First-principles data

Cs$_2$ScBiTe$_4$ (#10) was studied in r²SCAN (remark: doubtful), where its hole effective mass (harmonic mean over directions) equals 0.356 m0.

Within mBJ, InAsO$_4$ (#88) (remark: doubtful) is found to have a hole effective mass (harmonic mean over directions) of 3.474 m0.

Within r²SCAN, Ga$_4$PAsSb$_2$ (#38) is found to have a hole effective mass (harmonic mean over directions) of 0.086 m0.

NaMgTlF4 (I4mm) was studied in mBEEF, where its hole effective mass (harmonic mean over directions) equals 1.228 m0.

CaThI2Br4 (C2) was studied in HSE06+D3(BJ) (remark: doubtful), where its hole effective mass (harmonic mean over directions) equals 1.898 m0.

Within r²SCAN, ScGaAlN$_3$ (#107) is found to have a hole effective mass (harmonic mean over directions) of 0.361 m0.

K$_3$NaC$_4$N$_4$ (#42) was studied in vdW-DF3-opt1 (remark: doubtful), where its hole effective mass (harmonic mean over directions) equals 4.380 m0.

Within HSE06, Cu2MnGeS4 (I-4) is found to have a hole effective mass (harmonic mean over directions) of 0.631 m0 and a maximum local spin moment of 4.432 μB. When Cu2MnGeS4 (Pmn21) is measured, the ordered moment is 4.3 μB (for Mn, neutron diffraction).

Be$_2$Si$_2$PBi$_3$ (#5) was studied in r2SCAN-L, where its hole effective mass (harmonic mean over directions) equals 0.155 m0.

BaPbZr$_2$O$_6$ (#44) was studied in r²SCAN, where its hole effective mass (harmonic mean over directions) equals 1.224 m0 and its maximum phonon frequency at Γ (simulation cell) equals 795.6 cm-1.

CaSnN2 (I-42d, tetragonal) was studied in r²SCAN, where its hole effective mass (harmonic mean over directions) equals 0.791 m0.

Within SCAN, Rb$_2$AsOF$_5$ (#107) (remark: doubtful) is found to have a hole effective mass (harmonic mean over directions) of 4.156 m0.